According to DFT (LDA), AlAuLu₂Se₅ (P3m1) (under 2 GPa pressure) has an average DOS within approximately ±0.2 eV of the Fermi level of 0.162 states/eV per atom. At the DFT (LDA) level, As₄Mg₇Mn (P4̄2m) shows a magnetic moment of 0.27 μB/atom. When Mo6PbS8 (R-3) is measured, the volume is 18.63 Å³/atom (diffraction). At the PET-OMat-S (machine-learned potential) level, Chevrel-phase Mo₆PbS₈ shows an average volume per atom of 19.3 Å³/atom. According to DFT-PBEsol, Mo₃NbO₈ (C222) (remark: doubtful: the run may have ended in a false, metastable or unconverged electronic or spin state) has a magnetic moment of 0.32 μB/atom. At the DFT-r2SCAN level, MgCdS2 (R3m) shows a directionally averaged hole effective mass (harmonic mean) of 0.518 m_e. At the PET-MAD-S 1.6 (machine-learned potential) level, rocksalt zirconium mononitride ((001) plane strained biaxially by +2%) shows a strain-induced change in total energy of 15.04 meV atom⁻¹ and an average in-plane stress (tensile positive) of 9.443 GPa. According to PBE+U, NaCr2F7 (C2/c) has a lattice parameter along the a axis of 18.82 Å, a b-axis lattice constant of 5.010 Å, a cell length c of 5.512 Å and a conventional unit-cell parameter β of 94.00 degrees. At the DFT (LDA) level, Al₂GaN₅Sc₂ (R3m) shows a ΔHf of -1.58 eV atom⁻¹. According to DFT-PBEsol, CuGaSSe (Cc) has a directionally averaged hole effective mass (harmonic mean) of 0.227 m_e. At the DFT-PBEsol level, LiZnPS4 (I-4) (-3% biaxial strain in the (001) plane) (remark: without LO-TO splitting) shows a highest phonon wavenumber at q = 0 (without LO–TO splitting) of 542 cm-1. At the DFT-PBEsol level, CoGeLi₂O₄ (P2/m) (ε = +2% along [010], all other strain components zero) shows a magnetic moment of 0.38 μB/atom. At the DFT-PBE level, Co₂FeO₄ (Fd3̄m) shows an average DOS within approximately ±0.4 eV of the Fermi level of 0.513 states/eV per atom, a spin polarisation in the vicinity of the Fermi level of -79.86 % and a largest atomic spin magnetic moment of 3.427 Bohr magnetons.